Rh2Pt2Au (I4/mmm)
functional: r²SCAN
average volume per atom: 15.1 Å^3/atom

rocksalt scandium nitride (Fm-3m)
functional: r²SCAN
average volume per atom: 11.4 Å^3/atom
experimental value: volume 10.94 Å³/atom (diffraction)

orthorhombic SrSnO3 (Pnma)
functional: r²SCAN
average volume per atom: 13.2 Å^3/atom
experimental value: volume 13.13 Å³/atom (diffraction)

Y2ThTe3 (P-6m2)
functional: r²SCAN+rVV10
average volume per atom: 30.0 Å^3/atom